Calculated properties

tungsten
functional: r²SCAN
density of states within about 0.4 eV of the Fermi energy: 0.423 states/eV per atom
directionally averaged bare plasma frequency: 7.603 eV
ρ0λ averaged over transport directions: 8.780 10⁻¹⁶ Ω m²
observed: plasma energy = 7 eV (infrared surface-wave interferometry); W (Im-3m): product of resistivity and mean free path = 10.1 10⁻¹⁶ Ω m² (film, by Fuchs' model, Fuchs-Sondheimer fit of resistivity against thickness)